First-principles data

Formula & Space group & Case & Functional & Remark & Result & expt. \\
\hline
Ba2VO3 & C2/m & - & PBEsol+SOC & - & largest spin moment on one atom 2.237 μB; largest orbital moment on one atom, in size 0.035 μB & - \\
C28H15N5 & P-1 & at 1 GPa & rVV10 & - & volume 9.6 Å³ per atom & C28H15N5 (P-1) at ambient pressure: volume = 10.91 Å³/atom (293 K, diffraction) \\
Ba2 Bi1 I1 & R-3m, No. 166 & - & SCAN+rVV10 & - & electron effective mass 0.37 electron masses & - \\
alpha-quartz SiO2 & - & [0001], [11-20] shear strain component = +3% & HSE06 hybrid DFT & - & calculated band gap 7.62 eV & unstrained SiO2 (quartz, P3121): band gap = 9.0 eV (approximate) \\
Pd5 Ti3 & P4/mmm, No. 123 & under 20 GPa pressure & r2SCAN meta-GGA & - & change in volume -8.714 % & - \\
Ag5 La1 Se4 & C2/m, No. 12 & under biaxial strain of -0.8% in the (100) plane & MACE-MPA-0 (machine-learned potential) & - & volume 24.8 Å³ per atom & - \\
As2 Cs1 Mg4 P1 & P4/mmm, No. 123 & - & OFR2 & - & formation energy -0.73 eV per atom & - \\
Al2 Ba1 O6 Zr1 & P4/mmm, No. 123 & - & LAK & - & hole mass (harmonic mean over directions) 1.965 m_e & - \\
wolframite-type MgWO4 & P2/c, No. 13 & under biaxial strain of -0.5% in the (001) plane & DFT-LDA & doubtful & hole mass (harmonic mean over directions) 3.962 m_e & - \\
Pb1 Sr4 Te5 & I4/mmm, No. 139 & - & DFT-LDA & doubtful & hole mass (harmonic mean over directions) 0.188 m_e & - \\
Ag1 Cd2 In1 S4 & Cm, No. 8 & - & SCAN & - & formation energy -0.67 eV per atom & - \\
rock-salt NbC & - & ε_biax = +1.6% in the (110) plane, all other strains zero & DFT (PBEsol) & - & density of states within about 0.2 eV of the Fermi level 0.373 states/eV per atom; mean Fermi velocity 7.913 10⁵ m/s; energy relative to the unstrained cell 13.07 meV/atom; mean in-plane stress, positive in tension 11.51 GPa & - \\
C2 O4 Pb1 & C2/c, No. 15 & under biaxial strain of +0.8% in the (010) plane & rev-vdW-DF2 & - & volume 13.4 Å³ per atom & - \\
Au1 Cu3 & Pmm2, No. 25 & - & PET-OMAD-S (machine-learned potential) & - & shear modulus (Hill average) 45.77 GPa; Young's modulus (Hill average) 125.0 GPa; Poisson's ratio (Hill average) 0.366; longitudinal speed of sound in a polycrystal 4.168 km/s; transverse speed of sound in a polycrystal 1.918 km/s; elastic Debye temperature 274.1 K & Au1 Cu3 (Pm-3m): Debye temperature = 285 K (calorimetric, low-temperature limit); Au1 Cu3 (fcc, Fm-3m): Young's modulus = 114.74 GPa (polycrystal) \\
ordered KLi2Sb0.5As0.5 & Pmm2, No. 25 & - & SCAN & - & median energy of the optical transitions 3.951 eV & - \\
PbWSSe3 & Pm & - & LAK & doubtful: it includes the strain energy of another functional's geometry & formation energy -0.27 eV per atom & - \\
Sb1 Se2 Sn1 & P21/m, No. 11 & under biaxial strain of -1.5% in the (001) plane & DFT (PBEsol) & - & density of states within about 0.2 eV of the Fermi level 0.225 states/eV per atom; energy relative to the unstrained cell 1.488 meV/atom; mean in-plane stress, positive in tension -0.275 GPa & - \\
NbFe2 & Fd-3m & spins alternating (001) planes & LAK & - & density of states within about 0.2 eV of the Fermi level 0.660 states/eV per atom; largest spin moment on one atom 2.080 μB & - \\
D022 VPt3 & - & - & MACE-MPA-0 (machine-learned potential) & - & formation energy -0.46 eV per atom & formation enthalpy = -110 kJ/mol, or -0.284 eV/atom (direct synthesis calorimetry at 1473 K) \\
Pt4 Si3 Sr2 & I-4m2, No. 119 & - & PET-OMat-S (machine-learned potential) & - & shear modulus (Hill average) 32.53 GPa; Young's modulus (Hill average) 88.46 GPa; elastic constant C11 148.0 GPa; elastic constant C12 64.17 GPa; elastic constant C13 90.02 GPa; elastic constant C33 174.3 GPa & - \\
Ca2 Cl6 Pb1 & P-31m, No. 162 & under biaxial strain of +1.5% in the (0001) plane & vdW-DF-cx & - & calculated band gap 3.93 eV & - \\
La3 Pd8 Y3 & R3, No. 146 & - & r2SCAN meta-GGA & - & lattice constant a 13.57 Å; lattice constant c 5.810 Å; density 8.249 g/cm³; mean distance to the nearest neighbour 2.854 Å & - \\
Al1 Cs1 S2 & R-3m, No. 166 & - & LAK & - & electron effective mass 0.47 electron masses & - \\
Fe1 Ni1 O6 Ti2 & R3, No. 146 & - & LDA+U & - & largest spin moment on one atom 3.607 μB & - \\
C2 N3 Ti8 & C2/m, No. 12 & - & DFT (PBEsol) & - & volume 11.6 Å³ per atom & - \\
BaCu2SnS4 & I222 & - & PET-OMat-S (machine-learned potential) & - & volume 24.9 Å³ per atom & - \\
Bi1 C3 Lu1 N6 & R3, No. 146 & ε_biax = +2% in the (0001) plane, all other strains zero & r2SCANh & - & calculated band gap 3.96 eV & - \\
Au1 Hf1 Zn4 & F-43m, No. 216 & - & DFT-LDA & - & density of states within about 0.2 eV of the Fermi level 0.793 states/eV per atom & - \\
delafossite YCuO2 & R-3m & +2.4% biaxial strain in the (10-10) plane & r2SCAN meta-GGA & - & energy relative to the unstrained cell 13.45 meV/atom; mean in-plane stress, positive in tension 5.875 GPa & - \\
C6H16B2Cl4N2 & P-1 & +3% biaxial strain in the (001) plane & rVV10 & - & energy relative to the unstrained cell 1.358 meV/atom; mean in-plane stress, positive in tension 0.671 GPa & - \\
VSn4Te10 & P-3m1 & -3% uniaxial strain along [11-20], other dimensions held & HISS & - & magnetic moment 0.13 μB per atom & - \\
Cr2 Nb5 & R-3m, No. 166 & - & DFT (PBEsol) & - & volume 15.7 Å³ per atom & - \\